Computed values

SnSi3CGe3 [Pm], +2% biaxial strain in the (001) plane / r²SCAN / V/N: 20.5 Å^3/atom
pyrochlore lutetium titanate [Fd$\bar{3}$m], under biaxial strain of -3% in the (001) plane / MACE-MPA-0 (machine-learned potential) / V/N: 11.0 Å^3/atom
NiV$_{2}$ [Fm$\bar{3}$m] / GGA-PBEsol / V/N: 14.0 Å^3/atom
TiPtSi [F-43m], -1.6% biaxial strain in the (001) plane / GGA-PBE / V/N: 16.9 Å^3/atom
Ge [Im-3m], at 0.5 GPa / MACE-MPA-0 (machine-learned potential) / V/N: 19.4 Å^3/atom; vs experiment: Ge (Fd-3m) at ambient pressure: volume 22.64 Å³/atom (298 K, diffraction)
Cu$_{2}$TiWO$_{6}$ [R3] / GGA-PBE / V/N: 10.8 Å^3/atom
Ga$_{3}$AlP$_{4}$ [Amm2], under biaxial strain of -2% in the (001) plane / PW91 / V/N: 20.7 Å^3/atom
Hg$_{5}$S$_{3}$Te$_{2}$ [I$\bar{4}$m2] / PET-OMat-S (machine-learned potential) / V/N: 30.7 Å^3/atom
InGaSSe [R3m], -3% [11$\bar{2}$0] uniaxial strain / PBE+D3(BJ) / V/N: 24.9 Å^3/atom
B$_{2}$AsSb [R3m] / GGA-PBE / V/N: 16.2 Å^3/atom
Pd$_{4}$GeSi [C2/m], under biaxial strain of -2.4% in the (001) plane / GGA-PBEsol / V/N: 15.4 Å^3/atom
In$_{3}$AlN$_{4}$ [Cm] / LDA / V/N: 13.9 Å^3/atom
LiCH$_{3}$O$_{3}$ [Pna2$_{1}$], at 1 GPa / r2SCAN+D3(BJ) / V/N: 8.8 Å^3/atom
Cd$_{2}$Be$_{2}$ZnTe$_{5}$ [R3m] / SevenNet-0 (machine-learned potential) / V/N: 29.1 Å^3/atom
Pt$_{4}$TeS$_{3}$Se$_{4}$ [P3m1] / GGA-PBEsol / V/N: 19.7 Å^3/atom
SrCaS$_{2}$ [R$\bar{3}$m] / MACE-MPA-0 (machine-learned potential) / V/N: 25.6 Å^3/atom
fluorite-type cobalt disilicide / GFN1-xTB (tight binding) / V/N: 13.7 Å^3/atom; vs experiment: volume 12.87 Å³/atom (diffraction)
TlInN$_{2}$ [P3m1] / PET-MAD-S 1.6 (machine-learned potential) / V/N: 16.5 Å^3/atom
MgNiO$_{2}$ [P$\bar{3}$m1] / GGA-PBE / V/N: 9.4 Å^3/atom
PdReSe4 [P3m1], at 0.5 GPa / rev-vdW-DF2 / V/N: 20.8 Å^3/atom
Hf$_{3}$Zr$_{2}$N$_{5}$ [R$\bar{3}$m] / LDA / V/N: 11.3 Å^3/atom
InGaAl2N4 [Cm], -2.4% uniaxial strain along [010] / GGA-PBEsol / V/N: 11.7 Å^3/atom
IrPtGe2 [Pmn21], +0.8% biaxial strain in the (001) plane / r²SCAN / V/N: 16.1 Å^3/atom
dicesium trisulfide [Cmc2$_{1}$] / LDA / V/N: 30.5 Å^3/atom; vs experiment: volume 34.21 Å³/atom (diffraction)
manganese(II) telluride [P6$_{3}$/mmc], at 2 GPa / GGA-PBEsol / V/N: 20.5 Å^3/atom; vs experiment: MnTe (P63/mmc) at ambient pressure: volume 25.25 Å³/atom (diffraction)
SnSi$_{7}$C$_{8}$ [Cm] / CHGNet 0.3.0+D3(BJ) (machine-learned potential) / V/N: 10.8 Å^3/atom
Zr$_{3}$HfO$_{8}$ [Amm2], -1% [100] uniaxial strain / SevenNet-0 (machine-learned potential) / V/N: 11.6 Å^3/atom
L12 AuCu$_{3}$ [Pm$\bar{3}$m] / GGA-PBE / V/N: 13.5 Å^3/atom; vs experiment: volume 13.08 Å³/atom (diffraction)
Al3SbAs2 [I-4m2] / PBE+D3(BJ) / V/N: 24.8 Å^3/atom
CuAu-type copper indium telluride / GGA-PBE / V/N: 31.3 Å^3/atom; vs experiment: CuInTe2 (I-42d): volume 29.33 Å³/atom (diffraction)
GaAlBi$_{2}$ [P3m1], -4.5% [0001] uniaxial strain / PET-OMat-S (machine-learned potential) / V/N: 33.0 Å^3/atom
Ba$_{4}$CaZr$_{5}$O$_{15}$ [Cmmm], -1% [001] uniaxial strain / GGA-PBE / V/N: 14.8 Å^3/atom